Experiment gives SrRuO3 (Pnma) an ordered moment of 1.4 μB (for Ru, neutron powder diffraction). We ran LDA on cubic SrRuO3 in Pm-3m and found that its DOS within ~0.2 eV of E<sub>F</sub> is 0.796 states/eV per atom, its spin polarisation in the vicinity of the Fermi level is 10.31 % and its maximum local spin moment is 0.640 μB.
We ran revTPSS on orthorhombic InSbPAs in Pmm2, No. 25 (+1.5% equibiaxial strain in (010)) and found that its DOS within ~0.2 eV of E<sub>F</sub> is 0.251 states/eV per atom.
We ran rVV10 on tetragonal NiGeSe<sub>2</sub> in P4mm, No. 99 (in the unit cell of PbGeSe<sub>2</sub>) and found that its DOS within ~0.2 eV of E<sub>F</sub> is 0.981 states/eV per atom, its mean Fermi velocity ⟨v<sub>F</sub>⟩ is 2.730 10⁵ m/s, its spin polarisation in the vicinity of the Fermi level is -47.84 % and its maximum local spin moment is 0.768 μB.
When D019 Ti<sub>3</sub>Ga in P6<sub>3</sub>/mmc, No. 194 is calculated with r2SCAN (remark: doubtful), the DOS within ~0.2 eV of E<sub>F</sub> is 0.648 states/eV per atom.
We ran PW91 on hexagonal SiGe in P6<sub>3</sub>/mmc, No. 194 and found that its DOS within ~0.2 eV of E<sub>F</sub> is 0.373 states/eV per atom, its mean Fermi velocity ⟨v<sub>F</sub>⟩ is 11.35 10⁵ m/s and its relative total energy (Cm phase taken as zero) is 324.0 meV atom⁻¹.
We ran vdW-DF2 on orthorhombic CoNiGeSi in Pmn2<sub>1</sub>, No. 31 and found that its DOS within ~0.2 eV of E<sub>F</sub> is 0.326 states/eV per atom.
We ran rSCAN on tetragonal Fe<sub>2</sub>MnNi<sub>2</sub> in I4mm, No. 107 and found that its DOS within ~0.2 eV of E<sub>F</sub> is 0.574 states/eV per atom, its spin polarisation in the vicinity of the Fermi level is -29.94 % and its maximum local spin moment is 3.127 μB.
When Nb (cubic, Im-3m) at ambient pressure is measured, the melting point is 2468 °C. When bcc Nb (P = 4 GPa) is calculated with PBEsol, the DOS within ~0.2 eV of E<sub>F</sub> is 1.442 states/eV per atom, the mean Fermi velocity ⟨v<sub>F</sub>⟩ is 5.865 10⁵ m/s and the melting temperature T<sub>m</sub> is 2826 K.
When trigonal HfVGeO<sub>6</sub> in P3m1, No. 156 (P = 10 GPa) is calculated with r2SCAN+rVV10, the DOS within ~0.2 eV of E<sub>F</sub> is 0.524 states/eV per atom, the spin polarisation in the vicinity of the Fermi level is 100 % and the maximum local spin moment is 1.064 μB.
We ran PBE on orthorhombic SnSi<sub>2</sub> in Imma, No. 74 (+4.5% shear, axes [100] and [001]) and found that its DOS within ~0.2 eV of E<sub>F</sub> is 0.145 states/eV per atom, its energy relative to the unstrained structure is 7.703 meV atom⁻¹ and its stress in shear is 2.181 GPa.
We ran rVV10 on monoclinic Pb<sub>4</sub>GeSn<sub>3</sub> in P2, No. 3 and found that its DOS within ~0.2 eV of E<sub>F</sub> is 0.243 states/eV per atom.
When orthorhombic WMoSi<sub>4</sub> in Cmmm, No. 65 is calculated with rSCAN, the DOS within ~0.2 eV of E<sub>F</sub> is 0.067 states/eV per atom.
When HfTiN2 in Pmmn (-3% biaxial strain in the (001) plane) is calculated with LDA, the DOS within ~0.2 eV of E<sub>F</sub> is 0.353 states/eV per atom.
When rhombohedral SnGe<sub>3</sub> in R3m, No. 160 (uniaxial [11-20] strain of -1.5%, laterally clamped) is calculated with r2SCAN, the DOS within ~0.2 eV of E<sub>F</sub> is 0.032 states/eV per atom, the energy relative to the unstrained structure is 2.486 meV atom⁻¹ and the uniaxial tensile stress (negative in compression) is -1.846 GPa.
We ran PBE on tetragonal RuCoPtRh in P4mm, No. 99 and found that its DOS within ~0.2 eV of E<sub>F</sub> is 1.201 states/eV per atom, its mean Fermi velocity ⟨v<sub>F</sub>⟩ is 3.586 10⁵ m/s, its spin polarisation in the vicinity of the Fermi level is -23.88 % and its maximum local spin moment is 1.334 μB.
We ran PBE+rVV10L on rhombohedral GaInNAs in R3m, No. 160 and found that its DOS within ~0.2 eV of E<sub>F</sub> is 0.240 states/eV per atom and its mean Fermi velocity ⟨v<sub>F</sub>⟩ is 8.533 10⁵ m/s.
When Pb5C3Ge2 in R3m (at 2.5 GPa) is calculated with LAK, the DOS within ~0.2 eV of E<sub>F</sub> is 0.270 states/eV per atom.
When tetragonal CaTe<sub>3</sub> in P4/mmm, No. 123 is calculated with PBE+D3(BJ) (remark: doubtful), the DOS within ~0.2 eV of E<sub>F</sub> is 0.281 states/eV per atom.
We ran PBE on orthorhombic PdAuSn<sub>8</sub> in C222, No. 21 (ε<sub>biax</sub> = +2% in the (001) plane, all other strains zero) and found that its DOS within ~0.2 eV of E<sub>F</sub> is 0.451 states/eV per atom and its average of the two in-plane principal stresses (tension taken as positive) is 2.173 GPa.
We ran PW91 on hexagonal Co<sub>2</sub>MoVP<sub>4</sub> in P-6m2, No. 187 and found that its DOS within ~0.2 eV of E<sub>F</sub> is 0.476 states/eV per atom.
We ran PBEsol on SrTi2ZrO6 in P4/mmm (at 4 GPa) and found that its DOS within ~0.2 eV of E<sub>F</sub> is 0.468 states/eV per atom.
We ran PBE on cubic BaHfAl<sub>4</sub> in F-43m, No. 216 and found that its DOS within ~0.2 eV of E<sub>F</sub> is 0.729 states/eV per atom.
When trigonal Au<sub>2</sub>Ga<sub>2</sub>Se<sub>3</sub>Te in P3m1, No. 156 (in the unit cell of In<sub>2</sub>Ga<sub>2</sub>Se<sub>3</sub>Te) is calculated with PBE+D3(BJ), the DOS within ~0.2 eV of E<sub>F</sub> is 0.547 states/eV per atom.
We ran r2SCAN on monoclinic OsIrS<sub>4</sub> in P2/m, No. 10 and found that its DOS within ~0.2 eV of E<sub>F</sub> is 0.846 states/eV per atom.